Computed values

With DFT (LDA), we obtain for A7 P (R-3m) a density of electronic states g(E) within roughly 0.2 eV on either side of the Fermi level of 0.183 states/eV per atom and a Fermi velocity averaged over the Fermi surface of 6.392 10⁵ m/s.
With DFT-PBEsol, we obtain for BaOsF6 (R-3m) a single-crystal elastic constant C44 of 11.22 GPa, a largest local magnetic moment (spin contribution) of 1.144 μ_B, a Hill-averaged Poisson ratio of 0.396, a polycrystalline longitudinal sound velocity of 3.374 km/s, a speed of sound (shear waves, polycrystal) of 1.401 km/s and a θ_D^el of 193.1 K.
With DFT-PBEsol, we obtain for Cd4S2SeTe (P3m1) a single-crystal elastic constant C44 of 12.86 GPa, a Hill-averaged Poisson ratio of 0.370, a polycrystalline longitudinal sound velocity of 3.668 km/s, a speed of sound (shear waves, polycrystal) of 1.665 km/s and a θ_D^el of 184.9 K.
With evGW@r2SCAN, we obtain for Sn2Ge5Se3Te4 (Cm) (+3% (100) biaxial strain) a theoretical band-gap energy of 0.27 eV.
With DFT-r2SCAN, we obtain for FeCo4Pd (P3m1) an average volume per atom of 11.8 A^3/atom.
With r2SCAN+SOC, we obtain for Mg2AlSi2 (Immm) a density of electronic states g(E) within roughly 0.2 eV on either side of the Fermi level of 0.311 states/eV per atom.
With DFT (LDA), we obtain for TaCoIrNi (Pmmm) a lowest optical-branch frequency at the BZ center (negative for an imaginary mode) of 126.6 1/cm.
Calculations on Fe2GaC (P-6m2) (-3% (10-10) biaxial strain) with PET-OMat-S (machine-learned potential) yield an average volume per atom of 10.4 A^3/atom.
With PBEsol+DMFT, we obtain for Fe9Co2Mn (P4/mmm) a largest paramagnetic-state d-shell local moment at long times of 3.017 μ_B and a maximum instantaneous local moment of a d shell of 3.343 μ_B.
With OFR2, we obtain for CsCdZn3As3 (Pmm2) an onset energy of strong light absorption (abs. coeff. 10/μm) of 1.823 eV, a reflectivity at 589 nm of 41.85 %, a refractive index at 589 nm of 4.492, an imaginary refractive index (589 nm) of 0.860, a refractive index at 193 nm of 0.869 and an imaginary refractive index (193 nm) of 2.012.
With DFT (LDA), we obtain for bcc W (-1.5% strain applied along the [111] axis) (remark: doubtful: the pseudopotential, basis or grid may have caused an error) a density of electronic states g(E) within roughly 0.2 eV on either side of the Fermi level of 0.587 states/eV per atom.
Calculations on In4NPAs2 (P-4m2) with PET-MAD-S 1.6 (machine-learned potential) yield a single-crystal elastic constant C44 of 40.96 GPa, a Hill-averaged Poisson ratio of 0.307, a Vickers hardness predicted by an empirical model of 4.853 GPa, a polycrystalline longitudinal sound velocity of 4.511 km/s, a speed of sound (shear waves, polycrystal) of 2.382 km/s and a θ_D^el of 275.0 K.
Calculations on La3Ga5SnO14 (P321) (-3% biaxial strain in the (0001) plane, other dimensions held) with DFT-PBEsol yield a theoretical minimum direct band gap of 3.725 eV. As measured, unstrained La3Ga5SnO14 (P321) has a band gap of 4.6 eV (UV-vis absorption edge).
Calculations on HgCdSeTe (P-4m2) with DFT (LDA) yield an average volume per atom of 30.1 A^3/atom.
With DFT-PBEsol, we obtain for Ni7Au2 (P-62m) a lowest optical-branch frequency at the BZ center (negative for an imaginary mode) of 23.59 1/cm.
With SCAN, we obtain for Ti3Ru (Fm-3m) (at 7.5 GPa) a density of electronic states g(E) within roughly 0.2 eV on either side of the Fermi level of 0.771 states/eV per atom, a Fermi velocity averaged over the Fermi surface of 4.088 10⁵ m/s, a spin polarization near the Fermi level of -10.93 % and a largest local magnetic moment (spin contribution) of 1.356 μ_B.
With DFT-r2SCAN, we obtain for Ga5Al3As8 (R3m) (-1% uniaxial strain along [11-20]) a theoretical band-gap energy of 1.21 eV.
With DFT-r2SCAN, we obtain for BaCuZn2 (Cmcm) (ε_biax = +3% in the (100) plane, all other strains zero) (remark: doubtful) an energy relative to the unstrained structure of 11.91 meV atom⁻¹.
With DFT-HSE06, we obtain for KTaF6 (P4_2/mcm) an average volume per atom of 17.6 A^3/atom.
With PET-OMat-S (machine-learned potential), we obtain for In4BNAs4 (R3m) a single-crystal elastic constant C44 of 25.38 GPa, a Hill-averaged Poisson ratio of 0.315, a Vickers hardness predicted by an empirical model of 3.898 GPa, a polycrystalline longitudinal sound velocity of 4.156 km/s, a speed of sound (shear waves, polycrystal) of 2.158 km/s and a θ_D^el of 251.1 K.
Calculations on Sn6CO2 (P-31m) with DFT-PBEsol yield a density of electronic states g(E) within roughly 0.2 eV on either side of the Fermi level of 0.398 states/eV per atom.
Calculations on MoRuCu (I4mm) with DFT-HSE06 (remark: doubtful: it includes the strain energy of another functional's geometry) yield a formation energy of 0.20 eV/atom.
Calculations on Ba8LaYN10 (P4) with MACE-MPA-0 (machine-learned potential) yield a single-crystal elastic constant C44 of 22.11 GPa, a Hill-averaged Poisson ratio of 0.294, a polycrystalline longitudinal sound velocity of 3.569 km/s, a speed of sound (shear waves, polycrystal) of 1.928 km/s and a θ_D^el of 228.1 K.
With DFT-PBEsol, we obtain for In2Si2O7 (C2/m) (+2% uniaxial strain along [001]) an average volume per atom of 12.1 A^3/atom. Measurements on unstrained In2Si2O7 (C2/m) find a volume of 11.89 Å³/atom (300 K, diffraction).
With r2SCAN+rVV10, we obtain for NiPd5Si3 (I-4m2) (-1% strain applied along the [100] axis) a density of electronic states g(E) within roughly 0.2 eV on either side of the Fermi level of 0.474 states/eV per atom, an energy relative to the unstrained structure of 0.845 meV atom⁻¹ and a longitudinal stress in uniaxial tension (+) or compression (−) of -1.491 GPa.
Calculations on H3PSe4 (Cm) with rev-vdW-DF2 yield an average volume per atom of 22.3 A^3/atom.
With HSE06+D3(BJ), we obtain for C14N2H6SeS (P1) (under 4.5 GPa) a theoretical minimum direct band gap of 2.212 eV.
Calculations on Fr2PtH4 (I4/mmm) with DFT-PBEsol yield a single-crystal elastic constant C33 of 27.97 GPa, a single-crystal elastic constant C44 of 6.09 GPa, a Hill-averaged Poisson ratio of 0.344, a polycrystalline longitudinal sound velocity of 1.780 km/s, a speed of sound (shear waves, polycrystal) of 0.867 km/s and a θ_D^el of 100.2 K.
Calculations on LaIrPdSb2 (P4/nmm) with SCAN yield a density of electronic states g(E) within roughly 0.2 eV on either side of the Fermi level of 0.398 states/eV per atom.
Calculations on Mn2CoPd3 (Cmmm) with DFT-PBEsol yield a density of electronic states g(E) within roughly 0.2 eV on either side of the Fermi level of 0.886 states/eV per atom, a spin polarization near the Fermi level of -40.45 % and a largest local magnetic moment (spin contribution) of 3.647 μ_B.
Calculations on V3MoC4 (P4/mmm) with MACE-MPA-0 (machine-learned potential) yield a formation energy of -0.29 eV/atom.
Calculations on Ba2BiBr (R-3m) with DFT-PBEsol (remark: without LO-TO splitting) yield a maximum zone-center phonon frequency (no LO-TO splitting) of 103 1/cm.